Computed values

Cu$_2$MoBr$_6$ [R-3] by r2SCAN+D4 -> maximum local magnetic moment 1.82 μ_B, magnetic polarization J 0.10 T, Fermi-level spin polarization magnitude 100 %, min(E$_{non}$-FM) − E$_{FM}$ 12 meV per magnetic atom
Zr3AlC [Cmcm] by r²SCAN -> average volume per atom 18.2 A^3/atom
Mn$_5$Ge$_3$ (10-12) [P6$_3$/mcm] by r²SCAN (remark: on (10−12), next to Mn) -> E$_{TS}$(H$_2$ dissociation, r²SCAN) 0.30 eV
HfGe2 [Cmcm], (131) surface by r2SCAN+rVV10 -> electron work function 4.45 eV
ZnAlON [Pmc21] by r²SCAN -> average volume per atom 11.0 A^3/atom
triclinic CuWO$_4$ (0 0 1) [P-1] by r2SCAN+U+rVV10 -> surface energy 0.65 J/m^2
KAu$_2$Sn [Pnma] by r²SCAN -> E$_f$ -0.32 eV atom⁻¹
NaAuTe [P63/mmc] by r²SCAN -> bulk modulus K 36 GPa
LiErW$_2$O$_8$ [P2/c] by r²SCAN -> average volume per atom 12.0 A^3/atom
Cs$_2$CoSiO$_4$ [Cmc2$_1$] by r2SCAN+U -> average volume per atom 18.6 A^3/atom [experiment: volume 18.46 Å³/atom (diffraction)]
Ir2NbAl [Fm-3m], (111) surface by r²SCAN -> electron work function 4.94 eV
tetragonal double perovskite Sr$_2$GaSbO$_6$ by r²SCAN -> donor level depth E$_C$ − E$_D$ (hydrogenic model) 17.2 meV, orbit radius of a donor electron in the hydrogenic model 23.7 Å, static dielectric constant for point-charge screening 17.5
Nb$_4$MoSe$_{10}$ [R3m] by r²SCAN -> shear elastic modulus 20 GPa, Young's modulus E 51 GPa
CoGa$_{15}$Si$_{16}$O$_{48}$ [P31m] by r²SCAN -> shear elastic modulus 75 GPa, Young's modulus E 194 GPa
Ca$_2$Pd$_4$As$_3$ (21-30) [P-62m] by r²SCAN -> surface energy 0.92 J/m^2
Pb4SeS3 [R-3m] by r2SCAN+rVV10 -> magnetization M 0.00 Bohr magnetons per atom
FeB-type HfB [Pnma] by LDA -> bulk modulus K 213 GPa
Ba2HfO4 [I4/mmm] by PBE0 -> E$_f$ -3.25 eV atom⁻¹
Y$_{11}$Ni$_4$In$_9$ [Cmmm] by r²SCAN -> shear elastic modulus 37 GPa, Young's modulus E 95 GPa
Sc$_2$CdGe$_2$ (2 1 1) [P4/mbm] by r²SCAN -> electron work function 3.99 eV
AgC3ON3 [Pbca] by r²SCAN -> shear elastic modulus 6 GPa, Young's modulus E 15 GPa
ErPtP [P-6m2] by r²SCAN -> elongation ratio of the Wulff shape 1, equilibrium crystal shape (ECS) flatness 1.15, surface energy weighted by Wulff facet area fractions 1.30 J/m^2, formation energy ΔE$_f$ for a 5 nm crystallite -1.318 eV atom⁻¹, sphericity Ψ of the equilibrium particle shape 0.92
Y$_5$Cu$_2$Te$_2$ [Cmce] by r2SCAN+rVV10 -> lowest formation energy of an A$_B$ + B$_A$ antisite defect pair 1.05 eV
ZrGe$_2$O$_6$ [P-31m] by LDA -> bulk modulus K 239 GPa
Fe$_3$Pt$_4$Ga [Pmmm] by r²SCAN -> shear elastic modulus 73 GPa, Young's modulus E 197 GPa
Sr$_3$ZnSn$_2$ [Pnma] by r²SCAN -> crystal density 4.62 g/cc, energy relative to competing phases 34 meV per atom, cohesive energy per atom 2.88 eV atom⁻¹, Fermi-level density of states 0.37 per eV per atom
In$_2$TeS$_2$ [I4$_1$md], neutral V$_{\mathrm{S}}$, S-rich by r2SCAN+rVV10 -> E$_f$ 2.02 eV
NdGaSi (1 1 2) [I4$_1$md] by RPBE -> RPBE adsorption energy of H -0.12 eV
SrIr$_2$O$_6$ [P-31m], neutral V$_{\mathrm{O}}$, O-rich by r²SCAN -> E$_f$ 2.95 eV
Al8Cu4Tb [I4/mmm], (100) surface plane by r²SCAN -> surface energy 1.11 J/m^2
Zr$_{12}$Sn$_3$VO$_{32}$ [I-42m] by r²SCAN -> shear elastic modulus 44 GPa, Young's modulus E 125 GPa
Ni(ClO$_4$)$_2$ [R-3] by r2SCAN+U -> calculated energy band gap 4.12 eV